DFT results

Task: estimate the DFT (PBEsol) result for a sheet of SrCdAsI in R-3m (1 layer).
Answer: computed band gap Eg 0.62 eV

Task: estimate the SG4 result for the LaNb2Al4(1 0 0) surface in I4/mmm (thickness t = 3.5 Å).
Answer: computed band gap Eg 0.00 eV

Q: What does r2SCAN+rVV10 give for the CdHg2S3(0 1 0) surface in Imm2 (thickness t = 12.4 Å)?
A: The computed band gap Eg is 1.03 eV.

Task: estimate the hybrid DFT (HSE06) result for Ti4RhAl3 in P1.
Answer: computed band gap Eg 0.00 eV

Q: What does DFT (PBEsol) give for the Rh3Al(1 0 0) surface in I4/mmm (thickness t = 5.7 Å)?
A: The computed band gap Eg is 0.00 eV.

Q: What does rev-vdW-DF2 give for the Ti4Ru5Ge(1 0 1) surface in P4/mmm (thickness t = 9.0 Å)?
A: The computed band gap Eg is 0.00 eV.

Task: estimate the hybrid DFT (HSE06) result for the In3Sn(1 0 0) surface in I4/mmm (thickness t = 7.0 Å).
Answer: computed band gap Eg 0.00 eV

Task: estimate the DFT (PBEsol) result for the Ta3Ru2Al(1 1 0) surface in P4/mmm (thickness t = 6.3 Å).
Answer: computed band gap Eg 0.00 eV

Q: What does hybrid DFT (HSE06) give for the Sn2HgBi2(0 0 1) surface in P-1 (thickness t = 23.0 Å)?
A: The computed band gap Eg is 0.00 eV.

Task: estimate the DFT (PBEsol) result for the VMoP2(10-10) surface in P-3m1 (thickness t = 10.9 Å).
Answer: computed band gap Eg 0.00 eV

Task: estimate the hybrid DFT (HSE06) result for CsAlH2 in Cmcm.
Answer: computed band gap Eg 1.43 eV

Task: estimate the hybrid DFT (HSE06) result for the BaZn2Sb2(0 1 0) surface in Pnma (thickness t = 4.5 Å).
Answer: computed band gap Eg 1.50 eV

Q: What does HSE03 give for the La2AsTe(1 1 0) surface in P4/mmm (thickness t = 15.6 Å)?
A: The computed band gap Eg is 0.00 eV.

Q: What does DFT-LDA give for SnWMoS6 in Cm?
A: The computed band gap Eg is 0.30 eV.

Task: estimate the TM result for the Bi2AsS(11-20) surface in R-3m (thickness t = 8.0 Å).
Answer: computed band gap Eg 0.00 eV

Task: estimate the hybrid DFT (HSE06) result for a (001)-cut slab of Mg5TiIr6 (roughly 13 Å in thickness, a {110} face of the cubic parent, outermost magnesium substituted with indium).
Answer: computed band gap Eg 0.00 eV

Q: What does DFT (r2SCAN) give for ScAg8 in I4/mmm?
A: The computed band gap Eg is 0.00 eV.

Task: estimate the PBEsol+D3(BJ) result for Cs2RbI3Br6 in C2/m.
Answer: computed band gap Eg 1.64 eV

Q: What does DFT-LDA give for TiPtGe2 in Pmc21?
A: The computed band gap Eg is 0.00 eV.

Q: What does DFT (PBEsol) give for the SrMg2Rh2(1 0 0) surface in P4/mbm (thickness t = 3.9 Å)?
A: The computed band gap Eg is 0.00 eV.

Q: What does hybrid DFT (HSE06) give for the Ga3PAs2(1 0 0) surface in C2 (thickness t = 5.9 Å)?
A: The computed band gap Eg is 0.87 eV.

Task: estimate the HSE06+D3(BJ) result for InTe in C2/m.
Answer: computed band gap Eg 0.93 eV
In the lab, InTe (I4/mcm) shows a band gap of 0.22 eV (polycrystal, optical absorption).

Task: estimate the r2SCAN+SOC result for the Nb4RhPt3(1 1 0) surface in P4/mmm (thickness t = 9.9 Å).
Answer: computed band gap Eg 0.00 eV

Task: estimate the GFN1-xTB (tight binding) result for TiSe3 in P21/m.
Answer: computed band gap Eg 0.32 eV